First-principles data

Mg₆S₃Te₂Se [P31m, no. 157], (10-10) surface, 6.4-Å-thick slab | PBEsol+D3(BJ) | IP 5.89 eV
W₂MoS₄Se₂, Fe at the W position (FeW) (next to 6 S) in a sheet, dopant: Fe, 25% | r²SCAN | IP 5.15 eV
HInO2 [Pmn21], (100) surface, 6.7 Å film | GGA-PBE | IP 6.67 eV
chalcopyrite CdGeP2 [I-42d], (110) surface, 8.1 Å film | GGA-PBEsol | IP 5.34 eV
Zn4S3Se [P3m1], (11-20) surface, 9.5 Å film | LDA | IP 6.09 eV
ZnO [F-43m], (110) surface, 8.0 Å film | HSE06@PBE | IP 7.39 eV [measured: ZnO (P63mc): ionisation energy 7.3 eV (n-type, photoelectric emission)]
zinc-blende InP [F-43m], (110) surface, 6.2 Å film | PBE0@PBE | IP 5.93 eV [measured: ionisation energy 5.69 eV ((110) face, photoelectric threshold)]
GeSb₂Se₂Te₂, neutral vacancy on the Te sublattice (VTe) (3-fold site) in a sheet, supercell of 28 atoms | r²SCAN (remark: doubtful) | IP 4.81 eV
SiO2 [P21], (100) surface, 13.1 Å film | RPBE | IP 6.35 eV [measured: SiO2 (amorphous): ionisation energy 9.4 eV]
BaCdSbF [P4/nmm, no. 129], (1 0 0) surface, 4.6-Å-thick slab | GGA-PBEsol | IP 3.57 eV
CuPt-ordered InGaSb2 [R3m], (11-20) surface, 6.8 Å film | GGA-PBE | IP 4.61 eV
AlBN₂, free-standing 2D crystal | LDA | IP 5.49 eV
In₃GaTe₄ [Pm, no. 6], free-standing 2D crystal, 2 monolayers | HSE06@PBE (remark: doubtful) | IP 5.35 eV
SrAgAs [P63/mmc], (11-20) surface, 8.9 Å film | r²SCAN | IP 3.70 eV
diamond-cubic Ge [Fd-3m], (111) surface, 16.4 Å film, hydrogen-capped | r²SCAN | IP 4.49 eV
GaAl₃Sb₄ [R3m, no. 160], (11-20) surface, 8.8-Å-thick slab | LDA | IP 4.85 eV
HfSiC₂ [P3m1, no. 156], (11-20) surface, 8.3-Å-thick slab | GGA-PBEsol | IP 4.02 eV
Mg3P2 [Pn-3m], (111) surface, 3.5 Å film | GGA-PBEsol | IP 4.19 eV
InSbSeTe₂ [R3m, no. 160], free-standing 2D crystal, 2 monolayers | r²SCAN (remark: doubtful) | IP 4.39 eV
alpha-TiNBr [Pmmn], sheet, 2 layers | LDA | IP 6.46 eV
Sc₂O₃ [R-3c, no. 167], (0001) surface, 4.7-Å-thick slab | GGA-PBE | IP 3.75 eV
SnO₂ [P4₂/nmc, no. 137], (1 0 0) surface, 7.2-Å-thick slab | LDA | IP 7.05 eV [measured: SnO2 (rutile, P42/mnm): ionisation energy 8.5 eV]
MgP₂SnS₆, Si at the P position (SiP) in a sheet, 1-in-6 replacement | HSE06 | IP 5.96 eV
InGaAl2P4 [Cm], (010) surface, 9.9 Å film | PBE+D3(BJ) | IP 5.50 eV
delafossite CuGaO₂, (11-20) surface, 8.9-Å-thick slab | r²SCAN | IP 4.73 eV
CdTe, (1 1 0) surface, 9.4-Å-thick slab | GGA-PBE | IP 5.31 eV [measured: ionisation energy 5.8 eV ((110) face)]
Al₄GeO₈ [C2/m, no. 12], (0 0 1) surface, 22.7-Å-thick slab | GGA-PBE | IP 6.62 eV
ScYN₂ [P4/mmm, no. 123], (1 1 0) surface, 9.5-Å-thick slab | GGA-PBE | IP 3.15 eV
GeBi₂Te₄ [R-3m, no. 166], free-standing 2D crystal, 2 monolayers | LDA | IP 5.11 eV
rock-salt NaH, (0 0 1) surface, 16.8-Å-thick slab | rSCAN | IP 4.48 eV
Cs₂S₃ [Cmc2₁, no. 36], (1 0 0) surface, 7.6-Å-thick slab | GGA-PBE | IP 3.84 eV
LiAsSe₂ [C2/m, no. 12], (1 1 0) surface, 10.8-Å-thick slab | GGA-PBE | IP 5.07 eV